DFT results

Q: What does GGA-PBEsol give for L10 FePd (up-up-down magnetic order)?
A: The density of states within about 0.4 eV of the Fermi level is 1.347 states/eV per atom, the spin polarisation near the Fermi level is -9.04 %, the largest spin moment on one atom is 2.815 μB and the energy relative to the parallel start is 188.4 meV per Fe atom.
When FePd (P4/mmm) is measured, the ordered moment is 3.01 μB (for Fe, extrapolated from room temperature to 0 K, by neutron diffraction).

Q: What does SevenNet-l3i5 (machine-learned potential) give for IrAgCoCu (P3m1)?
A: The lowest optical phonon at the zone centre (negative if imaginary) is 52.45 cm⁻¹.

Q: What does PBEsol+DMFT give for Ti₂Mn₂VNiAl₂ (P4̄m2)?
A: The largest lasting moment of a d shell in the paramagnet is 2.004 μB, the largest instantaneous moment of a d shell is 2.683 μB and the mass enhancement of the quasiparticles is 2.671.

Task: estimate the LDA result for InGa₃NSb₃ (P3m1).
Answer: density of states within about 0.2 eV of the Fermi level 0.256 states/eV per atom

Task: estimate the HSE result for MnPd4Pt (C2/m) (+3% biaxial strain in the (001) plane, other dimensions held).
Answer: density of states within about 0.4 eV of the Fermi level 0.600 states/eV per atom, spin polarisation near the Fermi level -35.51 % and largest spin moment on one atom 4.543 μB

Task: estimate the r²SCAN result for ordered Hg₀.₂₅Zn₀.₇₅S (Amm2) (Ima2-type ordering).
Answer: volume 21.1 Å³ per atom

Q: What does GGA-PBEsol give for ordered Ta₀.₆₂₅Nb₀.₃₇₅ (P4/mmm)?
A: The volume is 17.6 Å³ per atom.

Task: estimate the rVV10 result for C₉H₉ClN₂O₂ (P1̄) ((001)-plane biaxial strain: +1.6%).
Answer: computed band gap 2.29 eV

Q: What does GGA-PBEsol give for Pt₅NiZn₄ (P4/mmm)?
A: The net moment is 0.09 μB per atom.

Q: What does r2SCAN+rVV10 give for Mn₂GeI₆ (C2/m)?
A: The mean distance from the I site to its 3 nearest neighbours is 2.932 Å.

Q: What does r2SCAN+rVV10 give for Fe₂PtAl₃ (P4/mmm) (+2% [100] uniaxial strain, lateral dimensions fixed)?
A: The net moment is 0.59 μB per atom.

Q: What does LDA give for Sr3CaO12 (C2)?
A: The computed smallest direct gap is 2.136 eV.

Task: estimate the r²SCAN result for Au₂Cu₃ (R3̄m).
Answer: density 13.58 g/cm³, mean distance to the nearest neighbour 2.607 Å, lattice constant a 2.798 Å, lattice constant c 31.63 Å and mean distance from the Cu site to its 12 nearest neighbours 2.713 Å

Q: What does HSE give for Li₃GaN₂ (Ia3̄) ((110)-plane biaxial strain: -1%)?
A: The computed band gap is 3.76 eV.
Experiment gives unstrained Li3GaN2 (cubic, Ia-3) a band gap of 4.15 eV.

Q: What does MACE-MPA-0 (machine-learned potential) give for SbB3N2P2 (P3m1) (remark: doubtful: it relaxed to a cell whose proportions differ from the given one's by over 8%; without LO-TO splitting)?
A: The top optical phonon is 768 cm⁻¹.

Task: estimate the SevenNet-0 (machine-learned potential) result for Ga₂Si₂Se₇ (C2/m).
Answer: shear modulus (Hill average) 14.58 GPa, Young's modulus (Hill average) 37.12 GPa, Poisson's ratio (Hill average) 0.273, longitudinal speed of sound in a polycrystal 3.348 km/s, transverse speed of sound in a polycrystal 1.870 km/s and elastic Debye temperature 206.3 K

Task: estimate the GGA-PBEsol result for Ga₂CrTeO₈ (Cmmm) ((001)-plane biaxial strain: -2.4%).
Answer: volume 9.9 Å³ per atom

Task: estimate the r²SCAN result for IrPt₂PdSi₄ (Pm) (remark: doubtful: it includes the strain energy of another functional's geometry).
Answer: energy of formation -0.69 eV per atom

Q: What does vdW-DF-cx give for ordered Mg₀.₅Cd₀.₅Se (Amm2) ((100)-plane biaxial strain: -0.5%)?
A: The volume is 28.0 Å³ per atom.

Task: estimate the GGA-PBEsol result for AlNbO₄ (P2₁2₁2) ((100)-plane biaxial strain: +0.5%).
Answer: volume 10.2 Å³ per atom

Task: estimate the GGA-PBEsol result for Ti₄WC₂N₃ (R3m).
Answer: energy of formation -1.19 eV per atom

Task: estimate the GGA-PBEsol result for CdHfNbC (P2/m).
Answer: volume 16.1 Å³ per atom

Q: What does PET-OMat-S (machine-learned potential) give for SrCaNI (P63mc)?
A: The volume is 25.3 Å³ per atom.

Q: What does PET-OMat-S (machine-learned potential) give for BaZnBiH (P3m1) (remark: without LO-TO splitting)?
A: The top optical phonon is 1177 cm⁻¹.

Task: estimate the r2SCAN+D3(BJ) result for HgF (I4/mmm).
Answer: lattice constant a 3.610 Å, lattice constant c 11.07 Å, density 10.11 g/cm³, mean distance to the nearest neighbour 2.177 Å and shortest distance from Hg to another atom 2.177 Å
Experimentally, it has a = 3.66, c = 10.9 Å (calomel type (D3_1)) and a density of 8.73 g/cm³ (given as specific gravity).

Task: estimate the r2SCAN+D3(BJ) result for Ba₂SrI₆ (P6̄2m).
Answer: volume 40.3 Å³ per atom

Q: What does r2SCAN+rVV10 give for Li₂ReCl₆ (P3̄1m) (using the Li₂ReBr₆ cell parameters)?
A: The mean distance to the nearest neighbour is 2.438 Å and the mean distance from the Cl site to its 3 nearest neighbours is 2.556 Å.

Task: estimate the GGA-PBEsol result for Cu3AgAl4O8 (R-3m).
Answer: shear modulus (Hill average) 78.42 GPa, Young's modulus (Hill average) 205.2 GPa, elastic constant C11 297.8 GPa, elastic constant C12 78.82 GPa and elastic constant C13 90.18 GPa

Task: estimate the rev-vdW-DF2 result for SnZnSSe (P3m1) ((0001)-plane biaxial strain: +2%).
Answer: volume 26.6 Å³ per atom

Task: estimate the GGA-PBEsol result for ZnPtO₃ (Cmmm).
Answer: onset of strong absorption (10 per μm) 2.196 eV, reflectance at 589 nm 28.94 %, refractive index at 589 nm 3.269, extinction coefficient at 589 nm 0.420, refractive index at 193 nm 1.785 and extinction coefficient at 193 nm 1.668

Q: What does r²SCAN give for Rh2Pd3 (R-3m) (at 4 GPa)?
A: The density of states within about 0.2 eV of the Fermi level is 1.641 states/eV per atom.

Task: estimate the r2SCAN+rVV10 result for TiCo₆Pt₅ (Cmmm) (remark: doubtful).
Answer: energy of formation -0.23 eV per atom